Crystal, Space group, System, lab value, Theory, Remark, Result
ScGaAlN₃, "P3m1, No. 156", +1% strain applied along the [11̄00] axis, -, HSE, -, calculated energy band gap 2.5 eV
InGaSe₂, "Cm, No. 8", -, -, PET-OMAD-S+D3(BJ) (machine-learned potential), doubtful: it relaxed to a cell whose proportions differ from the given one's by over 8%, E_f -0.4 eV atom⁻¹
HfTa₃Cr₈, "P4̄m2, No. 115", -, -, PET-OMat-S (machine-learned potential), -, lowest zone-center optical phonon frequency (negative if imaginary) 108.2 cm-1
Ti₃SnO₈, "Immm, No. 71", -, -, HSE, -, calculated energy band gap 3.4 eV
SrTiIrGa, F-43m, -, -, HSE, -, E_f -0.2 eV atom⁻¹
ZnO, "P4₂/mnm, No. 136", +1.6% strain applied along the [001] axis, "unstrained ZnO (P63mc): volume = 11.90 Å³/atom (293 K, diffraction)", r²SCAN, -, cell volume per atom 12 Å3/atom
Co₂NiCu₃Sn₆, "R3̄, No. 148", -, -, HISS, -, calculated energy band gap 0.0 eV
Ta₂NbIr, "P4/mmm, No. 123", -, -, r2SCAN-L, -, density of states within about 0.2 eV of the Fermi energy 0.678 states/eV per atom; mean Fermi speed 4.291 10⁵ m/s